Simulation summary

Crystal & Space group & Functional & Mean atomic volume [Å^3/atom] & lab value \\
\hline
Na6Ba2Mg & C2/m & r2SCAN & 41.8 & - \\
V2Cu5O10 & No. 2 & r2SCAN+U & 11.6 & V2Cu5O10 (P21/c): volume = 11.50 Å³/atom (diffraction) \\
orthorhombic perovskite neodymium gallium oxide & - & r2SCAN & 11.6 & volume = 11.44 Å³/atom (diffraction) \\
V3NbO8 & No. 38 & HSE06 & 10.4 & - \\
ThCr2Si2-type LaCo2Si2 & I4/mmm & r2SCAN & 16.2 & volume = 16.27 Å³/atom (diffraction) \\
Cr2V2C3 & No. 12 & r2SCAN & 9.8 & - \\
In2Pd & No. 225 & r2SCAN & 21.8 & - \\
Hg3Ca & No. 194 & r2SCAN & 24.5 & - \\